| Crystal | Symmetry | Case | Method | Remark | Result | measured |
|---|---|---|---|---|---|---|
| BiAgSrS3 | P21/m, #11 | - | r2SCAN | - | volume per atom 25 Å³/atom | - |
| Ga2Pt4VZr | P-3m1, #164 | 2/2 SL | r2SCAN | - | bulk modulus B0 202 GPa | - |
| Ti2PSe2 | - | 2D sheet, bilayer, parallel stacking, Se over Se | LDA | doubtful | workfunction 5.6 eV | - |
| Y3PTe2 | P-3m1 | - | r2SCAN | - | density of states within about 0.4 eV of the Fermi energy 0.457 states/eV per atom | - |
| BaAt2 | P-3m1 | - | r2SCAN+rVV10 | doubtful: it includes the strain energy of another functional's geometry | E_form -2.0 eV atom⁻¹ | - |
| ordered Zr0.5Ti0.5MoMgC | P3m1, #156 | 2/2 SL | r2SCAN | - | E_form -0.3 eV atom⁻¹ | - |
| NiVGe | P-6m2, #187 | - | WC | - | calculated E_gap 0.0 eV | - |
| Sr2Y2Ag2SeSTe4 | Amm2 | - | MACE-MPA-0 (machine-learned potential) | - | E_form -1.3 eV atom⁻¹ | - |
| Ni4Fe | I4/m, #87 | - | SevenNet-l3i5 (machine-learned potential) | - | E_form -0.1 eV atom⁻¹ | - |
| Sn2Ir | Fm-3m, #225 | - | mBEEF | - | reflectance (589 nm) 48.82 %; RI at 589 nm 2.261; imaginary part of the refractive index at 589 nm 2.653; RI at 193 nm 1.488; imaginary part of the refractive index at 193 nm 2.821 | - |
| AlSb | P63/mmc, #194 | - | PET-OMAD-S (machine-learned potential) | - | volume per atom 23 Å³/atom | AlSb (F-43m): volume = 28.86 Å³/atom (diffraction) |
| Na2SiO3 | Cmc21, #36 | - | GW (G0W0 from HSE06) | - | calculated E_gap 7.3 eV | - |